wolframite-type NiMoO4: theory against experiment

Highest zone-center phonon (calculated without LO-TO splitting): calculated: r²SCAN+U 865 cm⁻¹; PBEsol+U 858 cm⁻¹ | measured: 852 cm⁻¹ (polycrystal, 295 K, Raman spectroscopy)
Band gap: calculated: r²SCAN 1.30 eV; AM05 0.18 eV; M06-SX 3.82 eV; TASK 1.32 eV; MS2 1.14 eV; GW (G₀W₀@r²SCAN) 2.66 eV; PBEsol+U 1.85 eV; r²SCAN+rVV10 1.74 eV; PBEsol+DMFT 2.63 eV; optB88-vdW 0.33 eV; r²SCAN+U+rVV10 2.43 eV; evGW0@r²SCAN 3.19 eV; LDA+U 1.57 eV; HSE 3.10 eV | measured: 1.7 eV (polycrystal, 295 K, optical reflectance edge)
Néel temperature: calculated: r²SCAN+U 39 K | measured: 60 K